Formula; Symmetry; System; Functional; Remark; Result; experimental value
Bi1 Cs1 O6 Ra1 Te1; P4/nmm, tetragonal; -; r2SCAN; -; total magnetic moment per atom 0.0 Bohr magnetons per atom; -
NdSbO4; C2/c; -; HSE06; 4f levels left out; calculated Eg 4.0 eV; -
B8 Ga4 Ti7; P6̄m2, hexagonal; -; r2SCAN; -; "theoretical density 5.23 g cm⁻³; energy of cohesion 5.78 eV/atom; density of states at the Fermi energy 0.293 per eV per atom"; -
Ag11 As3 Ga1 Gd1 Se16; Cm, monoclinic; (010) facet; r2SCAN; perhaps lowered by a distortion; surface energy per unit area 0.3 J/m²; -
Cu2 Na1 Sb1 Se4; I4̄2m, tetragonal; -; a learned potential, on slabs that it relaxed and DFT didn't; -; "area-weighted surface energy of the Wulff shape (MLIP-relaxed slabs, no DFT relaxation) 0.32 J/m²; fractional contribution of the dominant facet family to the Wulff surface area, using MLFF-relaxed rather than DFT-relaxed slabs 81 %; flatness of the Wulff construction from slabs optimized with a machine-learned interatomic potential and not with DFT 1.06; equilibrium morphology elongation (slabs optimised with an ML potential, not with DFT) 1; equilibrium morphology sphericity (slabs optimised by ML potential, not by DFT) 0.90"; -
Nd1 S4 Sb1 Sr1; Pnma, orthorhombic; -; r²SCAN+rVV10; -; ΔHf -1.7 eV/atom; -
LiHf6Zr10O29N; P1; -; r2SCAN; -; ΔHf -3.5 eV/atom; -
As1 C1 Th2; Fd3̄m, cubic; -; r²SCAN+rVV10; -; ΔHf -1.0 eV/atom; -
lutetium sesquisulfide (Lu₂S₃); Fddd, orthorhombic; -; r2SCAN; -; "theoretical density 6.16 g cm⁻³; decomposition energy ΔEd (compound minus competing phases) -65 meV atom⁻¹; energy of cohesion 5.83 eV/atom"; Lu2S3 (rhombohedral, R-3c): density 6.26 g/cm³ (298 K)
NaLiCdGeO4; Pc; interstitial H; the study of a defect in DD-RSH-CAM (with r²SCAN's lattice and size correction); -; "depth of the hydrogen interstitial donor level below the conduction band edge, from DD-RSH-CAM 0.49 eV; DD-RSH-CAM acceptor transition level of the defect relative to the valence band maximum 5.57 eV; depth of the deepest CTL from the closest band edge (DD-RSH-CAM functional) 0.49 eV; formation energy of interstitial H⁺ with the Fermi level at the valence band maximum (DD-RSH-CAM, H₂ gas reference) -3.75 eV"; -
ScRh2Sb; I4/mmm; -; r2SCAN; -; incompressibility 171 GPa; -
Ge8 Nb8 Rh7 Ru1; F4̄3m, cubic; -; r2SCAN; -; ΔHf -0.6 eV/atom; -
Ga1 In1 Te6 W6; Pm, monoclinic; -; r2SCAN; -; total magnetic moment per atom 0.0 Bohr magnetons per atom; -
As2 Os1 Pt2 Sb2 Te2; P2₁, monoclinic; -; HSE06; -; calculated Eg 0.3 eV; -
Ca1 F2 La1 O4 Ta1; P1̄, triclinic; -; r2SCAN; -; "G 51 GPa; Young's modulus 132 GPa"; -
Ag3 Cd1 Na8; P422, tetragonal; -; r²SCAN+rVV10; -; total magnetic moment per atom 0.0 Bohr magnetons per atom; -
Hf1 Ni3; P6₃/mmc, hexagonal; (101̄3) facet, no spin; r2SCAN; -; work function Φ 4.3 eV; -
M-neodymium orthotantalate; -; -; HSE06; 4f levels left out; calculated direct band gap 5.87 eV; -
Pt26 Sc5 Te10; P2/m, monoclinic; -; r2SCAN; -; total magnetic moment per atom 0.0 Bohr magnetons per atom; -
Cs6 Ge8 K6 O45 Si4 Ta6; C2, monoclinic; -; r2SCAN; -; "theoretical density 4.71 g cm⁻³; decomposition energy ΔEd (compound minus competing phases) 38 meV atom⁻¹; energy of cohesion 5.60 eV/atom"; -
marcasite-type RuAs2; Pnnm; -; HSE06; -; atomic volume 17 Å³ per atom; volume 16.61 Å³/atom (diffraction)
GdY17FeGa5O36; Cm; (31-1) surface; r2SCAN; may be polar; surface energy per unit area 1.3 J/m²; -
B6 Be4 O13; I4̄3m, cubic; -; r²SCANh; -; ΔHf -2.7 eV/atom; -
hafnium molybdate (HfMo₂O₈); P3̄1c, trigonal; (0001) facet; r²SCAN+rVV10; -; ionization potential (IP) 9.1 eV; -
As1 Bi1 Mg1 O6 Zn1; P2₁/m, monoclinic; -; r2SCAN; -; "theoretical density 5.99 g cm⁻³; decomposition energy ΔEd (compound minus competing phases) 34 meV atom⁻¹; energy of cohesion 4.33 eV/atom"; -
LiMg2InTe4; I-42m; -; r²SCAN+rVV10; -; incompressibility 33 GPa; -
In1 O4 Ru1; P2₁/c, monoclinic; -; r2SCAN; -; "largest atomic magnetic moment 1.43 Bohr magnetons; saturation magnetisation μ_0M_s 0.00 T; magnetic energy difference ΔE = E_other − EFM (lowest-energy other order) -129 meV per magnetic atom"; -
Mg2 Pd1 Te2; I4̄2d, tetragonal; (100) facet; r²SCAN+rVV10; -; surface energy per unit area 0.6 J/m²; -
F1 In1 Ra2 Sb2; P4₂/mcm, tetragonal; -; r²SCAN+rVV10; -; decomposition energy ΔEd (compound minus competing phases) -21 meV atom⁻¹; -
NiRhTe; P4/nmm; -; r²SCAN+rVV10; -; ΔHf 0.0 eV/atom; -
Ag2 Si1 Te3; Cc, monoclinic; -; HSE06; -; calculated Eg 1.0 eV; -
NaC6Sb3; P-3m1; -; r2SCAN; -; total magnetic moment per atom 0.0 Bohr magnetons per atom; -